* orthorhombic Ge3IrLiMn7 (space group Imm2, No. 44): DFT (r2SCAN) maximum atomic magnetic moment μ_max 3.72 Bohr magnetons, J_s 0.19 T, abs((N_↑ − N_↓)/(N_↑ + N_↓)) at E_F 53 %, energy change from FM to the most stable non-FM ordering -140.9 meV per magnetic atom
* tetragonal Ni2RbS2 (space group I4/mmm, No. 139): DFT (r2SCAN) formation energy from the elements -0.73 eV atom⁻¹
* monoclinic MnN3Na4 (space group C2/m, No. 12): DFT (r2SCAN) net spin moment 0.00 Bohr magnetons per atom
* tetragonal Br2Cu (space group I-4, No. 82): rev-vdW-DF2 net spin moment 0.00 Bohr magnetons per atom
* cubic F2Sr (space group Fm-3m, No. 225): hybrid DFT (HSE06) volume 16.4 Å³ per atom; vs measured: volume 16.26 Å³/atom (diffraction)
* Th3PaO8 (space group R-3m): hybrid DFT (HSE06) net spin moment 0.00 Bohr magnetons per atom
* tetragonal Br6CsLiZn2 (space group I4/mcm, No. 140): r2SCAN+rVV10 compression modulus 11 GPa
* orthorhombic FeSe2Tl (space group Fdd2, No. 43): r2SCAN+rVV10 maximum atomic magnetic moment μ_max 3.40 Bohr magnetons, J_s 0.00 T; vs measured: FeSe2Tl (C2/m): ordered moment 2.1 μB (for Fe, give or take 0.2)
* C4N6 (space group Cmce): r2SCAN+rVV10 first-step gravimetric O2 capacity 96.9 %
* CaYV2O6 (space group P21): r2SCAN+U (remark: the magnetic order is undecided) maximum atomic magnetic moment μ_max 1.39 Bohr magnetons, J_s 0.32 T, energy change from FM to the most stable non-FM ordering 0.0 meV per magnetic atom
* K2TlTaS4 (space group I-42m): hybrid DFT (HSE06) calculated band gap 3.33 eV
* tetragonal Ni4P4Ta5 (space group I4/m, No. 87): DFT (r2SCAN) density 12.25 g cm⁻³, energy relative to competing phases -49 meV per atom, cohesion energy 6.38 eV atom⁻¹, D(E_F) 0.35 per eV per atom
* hexagonal Fe3SiTaTi (space group P6_3mc, No. 186): DFT (r2SCAN) net spin moment 0.00 Bohr magnetons per atom
* K3BP2 (space group P42/mnm): hybrid DFT (HSE06) calculated band gap 2.44 eV
* tetragonal Br5CsPb2: r2SCAN+rVV10 shear modulus 11 GPa, Young's modulus (Y) 28 GPa
* orthorhombic B2FeW (space group Pnma, No. 62), ISPIN = 1: DFT (r2SCAN) formation energy from the elements -0.18 eV atom⁻¹
* scheelite-type BiNaO8W2 (space group I-4, No. 82): DD-r2SCANH with spin-orbit coupling calculated band gap 4.44 eV; vs measured: BiNaO8W2 (alloy, I41/a): band gap 3.5 eV (300 K, optical transmission)
* cubic Cs2CuF6 (space group Fm-3m, No. 225): DFT-PBE volume 21.2 Å³ per atom; vs measured: volume 19.41 Å³/atom (diffraction)
* monoclinic CuFeO5V (space group C2/c, No. 15): r2SCAN+U density 4.43 g cm⁻³
* tetragonal CdGeNa2O4 (space group I-4, No. 82): hybrid DFT (HSE06) calculated band gap 3.81 eV
* monoclinic O4RbScZr (space group P2_1/m, No. 11): r2SCAN+rVV10 volume 16.8 Å³ per atom
* monoclinic F2GaHO (space group Cc, No. 9): DFT (r2SCAN) formation energy from the elements -2.23 eV atom⁻¹
* orthorhombic FeN2 (space group Pnnm, No. 58), ISPIN = 1: DFT (r2SCAN) calculated band gap 0.00 eV
* monoclinic F9Li7V (space group Cm, No. 8): r2SCAN+U formation energy from the elements -3.10 eV atom⁻¹
* orthorhombic GeLaRu2V2 (space group Cmcm, No. 63): r2SCAN+rVV10 net spin moment 0.00 Bohr magnetons per atom
* triclinic HgO3V (space group P-1, No. 2): hybrid DFT (HSE06) calculated E_g^dir 3.04 eV
* hexagonal BiI2LiPo (space group P6_3mc, No. 186): optB86b-vdW calculated E_g^dir 0.92 eV
* tetragonal CCeGa2Mn2 (space group P4/mmm, No. 123): DFT (r2SCAN) volume 15.7 Å³ per atom
* WMnB (space group P4/m): DFT (r2SCAN) maximum atomic magnetic moment μ_max 2.61 Bohr magnetons, J_s 0.00 T, abs((N_↑ − N_↓)/(N_↑ + N_↓)) at E_F 0.0 %, energy change from FM to the most stable non-FM ordering -32 meV per magnetic atom
* monoclinic CuFe2N3Sr2 (space group C2/c, No. 15): DFT-PBE formation energy from the elements -0.48 eV atom⁻¹
* Cs2LiCoCl6 (space group P-3m1), gap: HSE06, wavelength: 589, thickness: 500: an independent-particle absorption spectrum (r2SCAN+rVV10, shifted to HSE06's gap) calculated blueshift of the optical absorption onset from the electronic band gap 0.25 eV, n(589 nm) 1.84, birefringence at 589 nm 0.001
* rhombohedral MgO6ScTi2 (space group R3, No. 146): r2SCAN+rVV10 density 4.12 g cm⁻³, cohesion energy 6.68 eV atom⁻¹, D(E_F) 0.179 per eV per atom